(10-10)-oriented β1-F6K2U surface by r2SCAN+rVV10 => valence band maximum below the vacuum level 3.86 eV
MgN4P2 [I-4] by r2SCAN+rVV10 => D_calc 3.15 g/cm3, energy above the convex hull of competing phases -74 meV per atom, cohesive energy Ec 4.92 eV per atom
P4RuSi4 [P1] by HSE06 => calculated bandgap energy 2.24 eV [experimental value: band gap = 1.9 eV (powder, diffuse reflectance)]
As12Sn3Sr14 [R3] by r2SCAN+rVV10 => magnetization M 0.00 Bohr magnetons per atom
AlFeSc [Cmcm] by r2SCAN => ΔHf -0.37 eV per atom
CsCl-type AuZn, neutral zinc vacancy (VZn), Zn-rich by r2SCAN => ΔEf 0.53 eV
GdLuO3 [Pnma] by r2SCAN => incompressibility 160 GPa
β-NV2 [P-31m], dilute Cr solute by PBEsol => enthalpy of solution of Cr substituting for V 0.27 eV, V-site substitutional solution enthalpy of Cr at solute saturation 0.27 eV, change in supercell volume on replacing one vanadium atom with chromium -1.3 Å³
Bi8CuIn3Nb4O28 [P1] by r2SCAN => average volume per atom 14.2 Å3/atom
CaPdSi [P2_1/c], compare: mixture by PBEsol => GGA-PBEsol atomic volume 19.03 Å3/atom, formation energy calculated with the PBEsol functional -0.821 eV per atom
Al3Cu7La2 [P2/m] by r2SCAN => surface energy γ of the lowest-energy face in its most stable termination 0.91 J m-2
CoNb2O6 [P4_2/mnm] by HSE06 => maximum local magnetic moment 2.64 μB, saturation magnetic polarisation Js 0.00 T, energy of the lowest non-ferromagnetic order relative to the ferromagnetic state -2 meV per magnetic atom
(100)-oriented Br24Cs16Hg7I8Sn surface [Cm] by r2SCAN => surface formation energy 0.09 J m-2
CuGa3Mg3 [Imm2] by r2SCAN => magnetization M 0.00 Bohr magnetons per atom
orthorhombic IrSi by r2SCAN => mean formation energy of a set of vacancies 1.76 eV
Ti2GeSi3 [Pmmn] by revTPSS => D_calc 4.88 g/cm3, density of states at the Fermi energy 0.25 per eV per atom